Computed values

Formula & Space group & System & Theory & Magnetic moment [μB/atom] & measured \\
\hline
NbCr₃C₄ & Pmmm & - & PBE & 0.55 & - \\
LaFeO₃ & Pm3̄m & - & revTPSS & 0.54 & LaFeO3 (orthorhombic perovskite, Pnma): saturation moment per atom = 0.0088 μB (single crystal, in a saturating field, weak ferromagnetic moment of canted antiferromagnet, bulk) \\
CrCl₂ & Pnn2 & - & PBE & 0.00 & - \\
FeNi2 & I4/mmm & - & r²SCAN & 1.41 & FeNi2 (alloy, Fm-3m): saturation moment per atom = 1.444 μB (2 K, SQUID) \\
Sm & P6₃/mmc & - & r²SCAN & 6.74 & - \\
Y₄CrGa₁₂ & Im3̄m & - & PBE & 0.12 & - \\
FeCu3 & P4/mmm & +2.4% biaxial strain in the (001) plane & revPBE & 0.00 & - \\
MnNbGe₂ & P2₁ & - & r²SCAN & 0.66 & - \\